PtSTe in P3m1 was studied in rev-vdW-DF2, where its density equals 8.778 g/cm³, its mean distance to the nearest neighbour equals 2.565 Å, its lattice constant a equals 3.770 Å, its lattice constant c equals 10.90 Å and its mean distance from the Pt site to its 6 nearest neighbours equals 2.565 Å. Within PBE, HfTiO4 in R-3m is found to have a density of 7.903 g/cm³, a mean distance to the nearest neighbour of 2.112 Å, a lattice constant a of 3.528 Å, a lattice constant c of 16.98 Å and a mean distance from the Ti site to its 8 nearest neighbours of 2.121 Å. Experiment gives HfTiO4 (Pbcn) a density of 7.21 g/cm³. Within PBEsol, CGe2SnZr2 in I-4m2 is found to have a density of 5.458 g/cm³, a mean distance to the nearest neighbour of 2.395 Å, a lattice constant a of 3.973 Å, a lattice constant c of 17.68 Å and a mean distance from the Zr site to its 2 nearest neighbours of 2.178 Å. MnTaZr in Imma was studied in PBE, where its density equals 10.43 g/cm³, its mean distance to the nearest neighbour equals 2.719 Å, its lattice constant a equals 5.240 Å, its lattice constant b equals 5.560 Å, its lattice constant c equals 7.148 Å and its mean distance from the Ta site to its 12 nearest neighbours equals 2.874 Å. Within PBE, CrS4V in Cmmm is found to have a density of 3.613 g/cm³, a mean distance to the nearest neighbour of 2.315 Å, a lattice constant a of 7.892 Å, a lattice constant b of 7.967 Å, a lattice constant c of 3.380 Å and a mean distance from the V site to its 6 nearest neighbours of 2.344 Å. Ge3PbSi2 in F222 was studied in PBE, where its density equals 5.273 g/cm³ and its mean distance to the nearest neighbour equals 2.502 Å. diiron silicide in P63/mmc was studied in PBEsol, where its density equals 7.153 g/cm³, its mean distance to the nearest neighbour equals 2.321 Å, its lattice constant a equals 3.951 Å, its lattice constant c equals 4.801 Å and its mean distance from the Si site to its 11 nearest neighbours equals 2.464 Å. Experimentally, Fe2Si (phase not stated) has a density of 7 g/cm³. Within PBEsol, ordered Mg0.6Zn0.4Se in I4/mmm is found to have a density of 5.097 g/cm³, a mean distance to the nearest neighbour of 2.674 Å, a lattice constant a of 3.806 Å, a lattice constant c of 26.92 Å and a mean distance from the Se site to its 6 nearest neighbours of 2.692 Å. Within PBEsol, BaGa2O8Si2 in P-3 is found to have a density of 3.878 g/cm³, a mean distance to the nearest neighbour of 1.735 Å, a lattice constant a of 5.330 Å, a lattice constant c of 8.021 Å and a mean distance from the Ga site to its 4 nearest neighbours of 1.833 Å. CoMnNi2 in P2/m was studied in PBEsol, where its density equals 8.998 g/cm³, its mean distance to the nearest neighbour equals 2.450 Å, its lattice constant a equals 4.218 Å, its lattice constant b equals 2.493 Å, its lattice constant c equals 4.272 Å and its β of the conventional cell equals 108.1 °. Cd2Pb2SnTe5 in R3m was studied in PBEsol, where its density equals 7.704 g/cm³, its mean distance to the nearest neighbour equals 3.071 Å, its lattice constant a equals 4.413 Å, its lattice constant c equals 53.51 Å and its mean distance from the Te site to its 6 nearest neighbours equals 3.113 Å. Within PBEsol, zinc-blende Si0.5Ge0.5 in F-43m (biaxially strained by +1.5% in the (001) plane) is found to have a density of 3.866 g/cm³, a mean distance to the nearest neighbour of 2.413 Å, a shortest distance from Si to its first shell of neighbours of 2.413 Å, a longest distance from Si to its first shell of neighbours of 2.413 Å and a strain normal to the (001) plane of -1.145 %. ordered GaTe0.5S0.5 in Ima2 was studied in PBE, where its density equals 4.676 g/cm³, its mean distance to the nearest neighbour equals 2.613 Å, its lattice constant a equals 6.331 Å, its lattice constant b equals 7.633 Å, its lattice constant c equals 8.791 Å and its mean distance from the Ga site to its first shell of neighbours equals 3.473 Å. Within PBEsol, sulfur in Pm-3m is found to have a density of 3.248 g/cm³, a mean distance to the nearest neighbour of 2.540 Å, a lattice constant a of 2.540 Å and a mean distance from the S site to its 6 nearest neighbours of 2.540 Å. Measurements on S (S8 molecular solid, Fddd) find a density of 2.07 g/cm³ (298 K). Within PBEsol, Hf2Si4CGe5 in P3m1 is found to have a density of 6.144 g/cm³, a mean distance to the nearest neighbour of 2.304 Å, a lattice constant a of 3.461 Å, a lattice constant c of 22.00 Å and a mean distance from the Hf site to its first shell of neighbours of 2.634 Å. Within LDA, Al2InN3 in P3m1 is found to have a density of 4.978 g/cm³, a mean distance to the nearest neighbour of 1.904 Å, a lattice constant a of 3.197 Å, a lattice constant c of 7.944 Å and a mean distance from the Al site to its 4 nearest neighbours of 1.916 Å. Within PBEsol, Ir3LaSi2 in P6/mmm is found to have a density of 12.91 g/cm³, a mean distance to the nearest neighbour of 2.573 Å, a lattice constant a of 5.592 Å, a lattice constant c of 3.665 Å and a mean distance from the Si site to its 6 nearest neighbours of 2.442 Å. S8V3W in Imm2 was studied in PBE+D3(BJ), where its density equals 4.921 g/cm³, its mean distance to the nearest neighbour equals 2.348 Å, its lattice constant a equals 3.140 Å, its lattice constant b equals 23.41 Å, its lattice constant c equals 5.446 Å and its mean distance from the V site to its 6 nearest neighbours equals 2.344 Å. La3O9ScTi2 in P4/mmm was studied in PBEsol, where its density equals 6.320 g/cm³, its mean distance to the nearest neighbour equals 2.123 Å, its lattice constant a equals 3.943 Å, its lattice constant c equals 11.85 Å and its mean distance from the Sc site to its 6 nearest neighbours equals 1.995 Å. GeO8SiZr2 in I-4 was studied in r²SCAN, where its density equals 5.583 g/cm³, its mean distance to the nearest neighbour equals 1.785 Å, its lattice constant a equals 4.812 Å and its lattice constant c equals 10.56 Å. Within PBEsol, BrNNi2 in P-4m2 is found to have a density of 6.034 g/cm³, a mean distance to the nearest neighbour of 1.992 Å, a lattice constant a of 3.226 Å, a lattice constant c of 5.587 Å and a mean distance from the Br site to its 4 nearest neighbours of 2.563 Å. RbOH in P21/m was studied in PBE+D3(BJ), where its density equals 3.350 g/cm³, its mean distance to the nearest neighbour equals 1.577 Å, its lattice constant a equals 4.177 Å, its lattice constant b equals 4.172 Å, its lattice constant c equals 6.025 Å and its β of the conventional cell equals 104.6 °. Experimentally, it has a density of 3.202 g/cm³ (284 K). Within PBE, C3WZr2 in I4/mmm is found to have a density of 9.290 g/cm³, a mean distance to the nearest neighbour of 2.225 Å, a lattice constant a of 3.243 Å, a lattice constant c of 13.68 Å and a mean distance from the Zr site to its 6 nearest neighbours of 2.303 Å. Within PBEsol, CdHg2S6Zn3 in Cm is found to have a density of 5.650 g/cm³, a mean distance to the nearest neighbour of 2.390 Å, a lattice constant a of 20.81 Å, a lattice constant b of 3.939 Å, a lattice constant c of 6.470 Å and a β of the conventional cell of 90.07 °. Within PBEsol, erbium orthovanadate in I-4m2 is found to have a density of 5.996 g/cm³, a mean distance to the nearest neighbour of 1.907 Å, a lattice constant a of 3.871 Å, a lattice constant c of 10.43 Å and a mean distance from the V site to its 6 nearest neighbours of 1.904 Å. C2CrN2Nb3 in P-6m2 was studied in PBE (remark: not the ground state), where its density equals 7.556 g/cm³, its mean distance to the nearest neighbour equals 2.170 Å, its lattice constant a equals 3.023 Å, its lattice constant c equals 10.63 Å and its mean distance from the Cr site to its 6 nearest neighbours equals 2.128 Å. Within PBE, cubic BaTiO3 in Pm-3m (+2.4% biaxial strain in the (001) plane) is found to have a density of 5.722 g/cm³, a mean distance to the nearest neighbour of 2.192 Å, a shortest distance from O to its first shell of neighbours of 1.984 Å, a longest distance from O to its first shell of neighbours of 2.065 Å and a strain normal to the (001) plane of -1.633 %. In experiments on unstrained BaTiO3 (cubic, Pm-3m), the density is 6.02 g/cm³. SrGaSnH in P3m1 was studied in PBE, where its density equals 5.092 g/cm³, its mean distance to the nearest neighbour equals 2.203 Å, its lattice constant a equals 4.488 Å, its lattice constant c equals 5.179 Å and its mean distance from the Sn site to its 3 nearest neighbours equals 2.703 Å. When SrGaSnH (P3m1) is measured, a = 4.483, c = 5.191 Å (diffraction). BaCaZr2O6 in P4/mmm was studied in PBE, where its density equals 5.155 g/cm³, its mean distance to the nearest neighbour equals 2.264 Å, its lattice constant a equals 5.924 Å, its lattice constant c equals 4.183 Å and its mean distance from the Ba site to its 12 nearest neighbours equals 2.978 Å. Bi2ClLaO4 in P4/mmm was studied in PBEsol, where its density equals 7.819 g/cm³, its mean distance to the nearest neighbour equals 2.414 Å, its lattice constant a equals 3.934 Å, its lattice constant c equals 9.006 Å and its mean distance from the La site to its 8 nearest neighbours equals 2.476 Å. When it is measured, a = 3.955, c = 9.127 Å (X-ray and neutron powder diffraction). tin disulfide in Fd-3m was studied in PBE+D3(BJ), where its density equals 4.372 g/cm³, its mean distance to the nearest neighbour equals 2.581 Å, its lattice constant a equals 10.36 Å and its shortest distance from Sn to another atom equals 2.581 Å. When SnS2 (α) is measured, the density is 4.5 g/cm³. Within PBEsol, Cd6TeS2Se3 in C2 is found to have a density of 5.468 g/cm³, a mean distance to the nearest neighbour of 2.580 Å, a lattice constant a of 13.57 Å, a lattice constant b of 6.065 Å, a lattice constant c of 8.584 Å and a β of the conventional cell of 108.4 °.